According to DFT (PBEsol), ScAlN$_2$ [P4/mmm] (+1.2% uniaxial strain along [110]) has a Poisson's ratio (Hill) of 0.187, a v$_L$ (polycrystal) of 10.45 km s⁻¹, a transverse sound velocity v$_t$ of the polycrystalline aggregate of 6.484 km s⁻¹ and a Debye characteristic temperature from elastic data of 988.4 K.

According to DFT (PBE), diamond-cubic germanium has a Poisson's ratio (Hill) of 0.206, a v$_L$ (polycrystal) of 4.830 km s⁻¹, a transverse sound velocity v$_t$ of the polycrystalline aggregate of 2.940 km s⁻¹ and a Debye characteristic temperature from elastic data of 334.4 K. Measurements on it find a Poisson's ratio of 0.27 (298 K), a longitudinal speed of sound of 5400 m/s, a transverse speed of sound of 3.1 km/s (293 K) and a Debye temperature of 370 K (diamond structure, approximate value).

According to DFT (PBEsol), Ca$_3$NSb [Pm$\bar{3}$m] (+1.6% uniaxial strain along [001]) has a Poisson's ratio (Hill) of 0.163, a v$_L$ (polycrystal) of 5.830 km s⁻¹, a transverse sound velocity v$_t$ of the polycrystalline aggregate of 3.701 km s⁻¹ and a Debye characteristic temperature from elastic data of 429.8 K.

According to DFT (PBE), diamond (carbon) (at 3 GPa) has a Poisson's ratio (Hill) of 0.075, a v$_L$ (polycrystal) of 18.02 km s⁻¹, a transverse sound velocity v$_t$ of the polycrystalline aggregate of 12.21 km s⁻¹ and a Debye characteristic temperature from elastic data of 2227 K. Experiment gives C (Fd-3m) at ambient pressure a transverse speed of sound of 12.35 km/s (295 K, Voigt-Reuss-Hill average of measured elastic constants). Experiment gives C (diamond, Fd-3m) at ambient pressure a Poisson's ratio of 0.07 (indenter), a longitudinal speed of sound of 18000 m/s (average value) and a Debye temperature of 2200 K (approximate).

According to DFT (PBEsol), rock-salt rubidium bromide has a Poisson's ratio (Hill) of 0.287, a v$_L$ (polycrystal) of 2.603 km s⁻¹, a transverse sound velocity v$_t$ of the polycrystalline aggregate of 1.424 km s⁻¹ and a Debye characteristic temperature from elastic data of 138.2 K. Experimentally, RbBr (Fm-3m) has a Poisson's ratio of 0.298 (isotropic average of measured elastic constants), a longitudinal speed of sound of 2.58 km/s (298 K), a transverse speed of sound of 1.4 km/s (at 298 K) and a Debye temperature of 135 K (calorimetric).

According to DFT-LDA, c-boron arsenide has a Poisson's ratio (Hill) of 0.154, a Vickers hardness (empirical model) of 20.01 GPa, a v$_L$ (polycrystal) of 7.805 km s⁻¹, a transverse sound velocity v$_t$ of the polycrystalline aggregate of 4.991 km s⁻¹ and a Debye characteristic temperature from elastic data of 687.8 K. In the lab, it shows a Poisson's ratio of 0.22 (cubic), a microindentation hardness of 19 GPa (sphalerite, approximate value) and a Debye temperature of 800 K (zincblende).

At the DFT (PBEsol) level, antifluorite disodium oxide shows a Poisson's ratio (Hill) of 0.229, a v$_L$ (polycrystal) of 6.123 km s⁻¹, a transverse sound velocity v$_t$ of the polycrystalline aggregate of 3.630 km s⁻¹ and a Debye characteristic temperature from elastic data of 495.6 K.

According to DFT (PBEsol), zinc-blende SiGe (+1% biaxial strain in the (001) plane) has a Poisson's ratio (Hill) of 0.204, a v$_L$ (polycrystal) of 6.253 km s⁻¹, a transverse sound velocity v$_t$ of the polycrystalline aggregate of 3.815 km s⁻¹ and a Debye characteristic temperature from elastic data of 451.1 K.

According to PET-OMAD-S (machine-learned potential), rock-salt strontia has a Poisson's ratio (Hill) of 0.239, a v$_L$ (polycrystal) of 5.641 km s⁻¹, a transverse sound velocity v$_t$ of the polycrystalline aggregate of 3.304 km s⁻¹ and a Debye characteristic temperature from elastic data of 425.7 K. Measurements on SrO (Fm-3m) find a Poisson's ratio of 0.21 (cubic, polycrystal, 293 K), a longitudinal speed of sound of 5.674 km/s (rock salt, single crystal, 300 K, Hill average from single-crystal constants, ultrasonic pulse), a transverse speed of sound of 3.423 km/s (rock salt, single crystal, 298 K, Hill average from single-crystal constants, ultrasonic pulse) and a Debye temperature of 446 K (rock salt, calorimetric, from very high temperature heat capacity).

At the DFT (PBEsol) level, rock-salt barium monoxide [Fm$\bar{3}$m] shows a Poisson's ratio (Hill) of 0.292, a v$_L$ (polycrystal) of 4.562 km s⁻¹, a transverse sound velocity v$_t$ of the polycrystalline aggregate of 2.472 km s⁻¹ and a Debye characteristic temperature from elastic data of 299.2 K. In experiments on it, the Poisson's ratio is 0.282 (rock salt, 280 K, adiabatic, Hill average of single-crystal constants, ultrasonic pulse), the longitudinal speed of sound is 4.489 km/s (rock salt, 280 K, adiabatic, Hill average of single-crystal constants, ultrasonic pulse), the transverse speed of sound is 2.473 km/s (rock salt, 280 K, adiabatic, Hill average of single-crystal constants, ultrasonic pulse) and the Debye temperature is 297 K (rock salt, 296 K, from elastic constants, Hill average of single-crystal constants).

According to DFT (PBE), B1 rubidium chloride has a Poisson's ratio (Hill) of 0.271, a v$_L$ (polycrystal) of 3.024 km s⁻¹, a transverse sound velocity v$_t$ of the polycrystalline aggregate of 1.694 km s⁻¹ and a Debye characteristic temperature from elastic data of 167.7 K. Experiment gives it a Poisson's ratio of 0.268 (298.15 K), a longitudinal speed of sound of 3.093 km/s (NaCl structure, polycrystal, derived from elastic constants and density, VRH average), a transverse speed of sound of 1.658 km/s (rock salt, 298 K, Hill average of single-crystal elastic constants, ultrasonic pulse) and a Debye temperature of 169 K (NaCl structure, 298 K, from elastic constants, from room-temperature elastic constants).

At the DFT (PBEsol) level, c-boron phosphide (at 5 GPa) shows a Poisson's ratio (Hill) of 0.153, a v$_L$ (polycrystal) of 11.57 km s⁻¹, a transverse sound velocity v$_t$ of the polycrystalline aggregate of 7.407 km s⁻¹ and a Debye characteristic temperature from elastic data of 1082 K. Experiment gives BP (F-43m) at ambient pressure a Poisson's ratio of 0.19 and a Debye temperature of 985 K.